DFT results

When C1 Li1 Mn1 O4 (space group Pnma, No. 62) is calculated with r²SCAN, the net spin moment is 0.00 μ_B/atom.

We ran HSE06@PBE on Mo2 Se7 Te1 W2 (space group P3m1, No. 156) (+3% biaxial strain in (0001), no Poisson relaxation) and found that its theoretical smallest direct gap is 1.518 eV.

When Al3 Cu1 Ni1 (space group P3m1, No. 156) is calculated with GGA-PBEsol (remark: doubtful: it includes the strain energy of another functional's geometry), the ΔH_f is -0.43 eV/atom.

We ran PBE+U on Ag4 Fe1 O3 (space group Cc, No. 9) and found that its net spin moment is 0.00 μ_B/atom.

When Ge5SnN8 (space group Pm) is calculated with GGA-PBE (remark: doubtful), the hole eff. mass (directional harmonic avg.) is 5.678 m0.

We ran PBE+D3(BJ) on Mg4SSe2Te (space group Amm2) and found that its hole eff. mass (directional harmonic avg.) is 0.474 m0.

When a 2D sheet of S1 Se1 Sn1 is calculated with HSE06 (remark: doubtful), the ionization potential is 6.53 eV.

When Nb1 O6 Sr2 Ti1 (space group P4/mmm, No. 123) is calculated with GGA-PBE (remark: doubtful: the k-mesh, or the interpolation on it, may be too coarse), the average DOS within approximately ±0.2 eV of the Fermi level is 0.210 states/eV per atom.

We ran GGA-PBE on O6 Sr2 Ti1 Zr1 (space group Pmm2, No. 25) and found that its atomic volume is 13.6 Å3/atom.

We ran PBE+D3(BJ) on Ga3 S1 Se2 (space group Cm, No. 8) and found that its average distance from the Ga site to its 4 nearest neighbors is 2.435 Å.

We ran GGA-PBEsol on lutetium oxybromide (space group P4/nmm, No. 129) and found that its Hill shear modulus is 22.73 GPa, its Hill Young's modulus E_H is 54.64 GPa, its stiffness matrix element C11 is 157.7 GPa, its stiffness matrix element C12 is 36.55 GPa and its stiffness matrix element C13 is 8.02 GPa.

Experimentally, unstrained BN (hexagonal (α-BN), P63/mmc) has a band gap of 6.0 eV (approximate). When BN (space group Fmm2) (-1.2% biaxial strain in the (010) plane) is calculated with HSE06@PBE, the theoretical E_g is 4.68 eV.

When C3 Mo2 Si1 Zr2 (space group P6_3mc, No. 186) (uniaxial strain ε = -0.75% along [1-100]) is calculated with GGA-PBEsol, the atomic volume is 12.6 Å3/atom.

When CoNi7Al8 (space group Pmmm) (+1% biaxial strain in the (001) plane) is calculated with GGA-PBE, the net spin moment is 0.04 μ_B/atom.

Experiment gives ZrNbP (Pnma) a volume of 17.08 Å³/atom (diffraction). When ZrNbP (space group Pnma) is calculated with GGA-PBEsol, the atomic volume is 16.6 Å3/atom.

When Al1 Pd1 Zn1 (space group F-43m, No. 216) is calculated with GGA-PBE, the bulk elastic modulus is 99 GPa.